With PBE, we obtain for PtAgCu3 intermetallic (R3m) a unit-cell edge length a of 2.734 Å, a c lattice constant of 32.59 Å, a volumetric mass density of 11.66 g/cm3, a mean nearest-neighbor separation of 2.633 Å, a shortest Pt–neighbor distance in the first coordination shell of 2.680 Å and a maximum first-shell bond length around platinum of 2.734 Å.

Experiment gives Mn2P2O7 (C2/m) a = 6.62, b = 8.578, c = 4.538 Å (powder, 296 K, X-ray diffraction, on the paper's own axes). Experiment gives unstrained Mn2P2O7 (C2/m) a density of 3.707 g/cm³. Calculations on thortveitite-type Mn2P2O7 (-1% biaxial strain in the (100) plane) with LDA yield a unit-cell edge length a of 6.595 Å, a lattice parameter b of 8.359 Å, a c lattice constant of 4.468 Å, a volumetric mass density of 3.913 g/cm3, a mean nearest-neighbor separation of 1.633 Å and a shortest Mn–neighbor distance in the first coordination shell of 2.075 Å.